[DFT-PBEsol] orthorhombic S2TeZn3 (I212121), +3% biaxial strain in the (001) plane, other dimensions held (remark: without LO-TO splitting): top zone-centre optical mode = 292 1/cm
[rVV10] monoclinic FLiO3S (C2/m) (remark: without LO-TO splitting): top zone-centre optical mode = 1263 1/cm
[SOGGA11] half-Heusler GePtTi (F-43m), +1% uniaxial strain along [001] (remark: without LO-TO splitting): top zone-centre optical mode = 248 1/cm
[DFT-PBEsol] zincblende Si0.5Ge0.5, at 6 GPa (remark: without LO-TO splitting): top zone-centre optical mode = 433 1/cm; vs expt.: Si0.5Ge0.5 (diamond-type random alloy, Fd-3m): highest zone-centre phonon = 490 cm⁻¹ (film, 300 K, Raman scattering)
[MACE-MPA-0 (machine-learned potential)] tetragonal AgAuGe2La (I-4m2) (remark: without LO-TO splitting): top zone-centre optical mode = 231 1/cm
[r²SCAN+rVV10] trigonal AlSnTe3 (P-31m) (remark: without LO-TO splitting): top zone-centre optical mode = 277 1/cm
[DFT-r2SCAN] MoMnFeAl (P4mm), +3.6% biaxial strain in the (100) plane, other dimensions held (remark: without LO-TO splitting): top zone-centre optical mode = 336 1/cm
[DFT-HSE06] tetragonal AuCCrLu2 (P4/mmm), at 4 GPa (remark: without LO-TO splitting): top zone-centre optical mode = 724 1/cm
[DFT (LDA)] Mg4P2O (I4/mmm) (remark: without LO-TO splitting): top zone-centre optical mode = 590 1/cm
[DFT-PBEsol] monoclinic Bi2O7Te2 (C2/m) (remark: without LO-TO splitting): top zone-centre optical mode = 673 1/cm
[AM05] KNa3Te2 (P-4m2) (remark: without LO-TO splitting): top zone-centre optical mode = 193 1/cm
[DFT-PBEsol] rhombohedral In2LaO6Sc (R-3) (remark: without LO-TO splitting): top zone-centre optical mode = 581 1/cm
[DFT-PBEsol] orthorhombic ordered Mg0.2Cd0.4Zn0.4O (Imm2) (remark: without LO-TO splitting): top zone-centre optical mode = 559 1/cm
[DFT-r2SCAN] Li2Ba2ZrS5 (C2/m), +1% biaxial strain in the (001) plane, other dimensions held (remark: without LO-TO splitting): top zone-centre optical mode = 438 1/cm
[DFT-PBEsol] tetragonal AlPtRhTi (I-4m2) (remark: without LO-TO splitting): top zone-centre optical mode = 336 1/cm
[DFT-PBEsol] CdGa4P4Se (R3m), +1% uniaxial strain along [0001] (remark: without LO-TO splitting): top zone-centre optical mode = 363 1/cm
[DFT-PBEsol] rhombohedral ordered Cd0.25Zn0.75S (R3m) (remark: without LO-TO splitting): top zone-centre optical mode = 341 1/cm
[DFT-PBEsol] monoclinic AgAu4Hf (C2/m) (remark: without LO-TO splitting): top zone-centre optical mode = 150 1/cm
[DFT-HSE06] cubic AlCuIrPd (F-43m), +1% uniaxial strain along [110], other dimensions held (remark: without LO-TO splitting): top zone-centre optical mode = 292 1/cm
[DFT-HSE06] trigonal H6Mg2Sr (P-31m), -2.25% biaxial strain in the (11-20) plane (remark: without LO-TO splitting): top zone-centre optical mode = 1378 1/cm
[PET-MAD-S 1.6 (machine-learned potential)] FeSi-type RuSi (P213), -0.5% uniaxial strain along [110] (remark: without LO-TO splitting): top zone-centre optical mode = 406 1/cm
[DFT-PBEsol] hexagonal Al3CaCu2 (P6/mmm) (remark: without LO-TO splitting): top zone-centre optical mode = 427 1/cm
[PET-OMAD-S (machine-learned potential)] rhombohedral InLaS2 (R3m) (remark: without LO-TO splitting): top zone-centre optical mode = 239 1/cm
[DFT-PBEsol] hexagonal CoHfP (P-6m2) (remark: without LO-TO splitting): top zone-centre optical mode = 431 1/cm
[DFT-HSE06] cubic CrRuTa2 (Fm-3m) (remark: without LO-TO splitting): top zone-centre optical mode = 292 1/cm
[DFT (LDA)] rhombohedral BrNSrZn (R-3m) (remark: without LO-TO splitting): top zone-centre optical mode = 482 1/cm
[DFT-PBEsol] tetragonal ordered Hg0.5Zn0.5SiBi2 (I-4) (remark: without LO-TO splitting): top zone-centre optical mode = 297 1/cm
[DFT-r2SCAN] Pd4Ni (I4/mmm), +2% uniaxial strain along [110] (remark: without LO-TO splitting): top zone-centre optical mode = 235 1/cm
[DFT-r2SCAN] rhombohedral MgPb3Se3Te (R3m) (remark: without LO-TO splitting): top zone-centre optical mode = 280 1/cm
[DFT-PBEsol] rhombohedral Mg2Pb2S5Sn (R3m), at 1 GPa (remark: without LO-TO splitting): top zone-centre optical mode = 320 1/cm
[DFT-r2SCAN] hexagonal Mn3N (P6322) (remark: not the ground state; without LO-TO splitting): top zone-centre optical mode = 516 1/cm
[MACE-MPA-0 (machine-learned potential)] SrNi2As2 (I4/mmm), -1.5% biaxial strain in the (100) plane (remark: without LO-TO splitting): top zone-centre optical mode = 208 1/cm